First-principles data

With SevenNet-l3i5 (machine-learned potential), we obtain for CdMnSeTe [Cm, #8] a bulk modulus of 41 GPa.

With PET-OMat-S (machine-learned potential), we obtain for Nb4WCN4 [P3m1, #156] a shear modulus (Hill average) of 192.8 GPa, a Young's modulus (Hill average) of 479.9 GPa, an elastic constant C11 of 558.3 GPa, an elastic constant C12 of 181.5 GPa, an elastic constant C13 of 162.1 GPa and an elastic constant C33 of 701.7 GPa.

Calculations on delta2-MoN with DFT-PBEsol yield a density of states within about 0.2 eV of the Fermi level of 0.789 states/eV per atom and a mean Fermi velocity of 3.718 10⁵ m/s.

With DFT-PBEsol, we obtain for a freestanding sheet of BiSbSeTe2 (remark: without LO-TO splitting) a highest zone-center phonon of 178 cm-1.

With PET-MAD-S 1.6 (machine-learned potential), we obtain for CuAlNBr [I212121] (-1.6% biaxial strain in the (001) plane) a volume of 16.0 Å³/atom.

Calculations on rock-salt ScSe [Fm-3m] with DFT (LDA) yield a density of states within about 0.2 eV of the Fermi level of 0.557 states/eV per atom, a mean Fermi velocity of 6.995 10⁵ m/s, a shear modulus (Hill average) of 49.54 GPa, a Young's modulus (Hill average) of 127.4 GPa, an elastic constant C11 of 245.3 GPa and an elastic constant C12 of 26.24 GPa.

With GFN1-xTB (tight binding), we obtain for WS3 [Imma, #74] (+2% biaxial (010) strain at constant perpendicular cell length) a density of states within about 0.2 eV of the Fermi level of 0.517 states/eV per atom, an energy relative to the unstrained cell of 9.745 meV/atom and a mean in-plane stress, positive in tension of 3.646 GPa.

With DFT-PBEsol, we obtain for Ti5TaC6 [C2/m, #12] a density of 6.734 g/cm³, a mean distance to the nearest neighbour of 2.151 Å, a lattice constant a of 5.296 Å, a lattice constant b of 9.177 Å, a lattice constant c of 5.299 Å and a β of the conventional cell of 109.5 °.

With PET-OMat-S+D3(BJ) (machine-learned potential), we obtain for ordered In0.5Ga0.5S [P-6m2, #187] a lowest optical phonon at the zone centre (negative if imaginary) of 21.91 cm⁻¹.

Calculations on ordered AlP0.5As0.5 [R3m, #160] with PBE+D3(BJ) yield a lowest optical phonon at the zone centre (negative if imaginary) of 86.11 cm⁻¹.

Calculations on ordered Zr0.5Ti0.5SSe [Pm, #6] (biaxially strained by +2.4% in the (100) plane) with PBE+D3(BJ) yield a lattice constant a of 5.713 Å, a lattice constant b of 3.641 Å, a lattice constant c of 6.308 Å, a density of 4.571 g/cm³, a mean distance to the nearest neighbour of 2.510 Å and a shortest distance from Se to its first shell of neighbours of 2.580 Å.

With PW91, we obtain for CSi9 [Cm, #8] (uniaxial [001] strain of -3.6%) a density of states within about 0.2 eV of the Fermi level of 0.041 states/eV per atom.

Experimentally, TlBiSe2 (R-3m) at ambient pressure has a melting point of 993 K. Calculations on TlBiSe2 [R-3m, #166] (P = 6 GPa) with DFT-r2SCAN yield a melting point of 1258 K.

Calculations on CaMgO2 [Fd-3m, #227] with DFT-PBE yield an energy relative to the P4/mmm order of -72.64 meV/atom.

In the lab, unstrained SrTiO3 (Pm-3m) shows a density of 5.13 g/cm³ (specific gravity). Calculations on cubic SrTiO3 [Pm-3m] (-3.6% biaxial strain in the (110) plane) with DFT-PBE yield a density of 5.234 g/cm³, a mean distance to the nearest neighbour of 2.081 Å, a shortest distance from Sr to its first shell of neighbours of 2.687 Å, a longest distance from Sr to its first shell of neighbours of 2.852 Å and a strain normal to the (110) plane of 2.328 %.

Calculations on HfSnC2O8 [I-4m2, #119] (P = 1.5 GPa) with PBE0@PBE yield a computed smallest direct gap of 6.056 eV.

Calculations on In2GaP3 [Cm, #8] with DFT-PBE yield an electron effective mass of 0.07 m_e.

As measured, ZrO2 (monoclinic, P21/c) has a highest zone-centre phonon of 757 cm⁻¹ (highest Raman-active mode, Raman spectroscopy). With BLYP, we obtain for anatase-type ZrO2 (remark: without LO-TO splitting) a highest zone-center phonon of 584 cm-1.

Measurements on unstrained CsPbF3 (Pm-3m) find a volume of 21.77 Å³/atom (diffraction). Calculations on cubic CsPbF3 [Pm-3m, #221] (uniaxial [001] strain of +0.75%) with DFT-PBEsol yield a volume of 22.3 Å³/atom.

Calculations on ordered GaAs0.25P0.75 [P-43m, #215] (uniaxial [110] strain of +2.4%) with PET-MAD-S 1.6 (machine-learned potential) yield an energy relative to the unstrained cell of 4.343 meV/atom and a uniaxial stress, positive in tension of 2.771 GPa.

With DFT-PBE, we obtain for cubic perovskite YAlO3 [Pm-3m] (at 2.5 GPa) an electron effective mass of 0.45 m_e.

Experiment gives Cs2SiF6 (Fm-3m) at ambient pressure a highest zone-centre phonon of 723 cm⁻¹ (powder, infrared absorption in Nujol mull). With DFT-PBEsol, we obtain for Cs2SiF6 [Fm-3m, #225] (P = 10 GPa) (remark: without LO-TO splitting) a highest zone-center phonon of 737 cm-1.

With DFT-PBE, we obtain for Ta3VO10 [Pm, #6] (P = 6 GPa) a computed smallest direct gap of 1.027 eV.

With rigid-ion Morse (force field), we obtain for MgZn2O3 [P-3m1] an energy relative to the P2/m order of -1.023 meV/atom.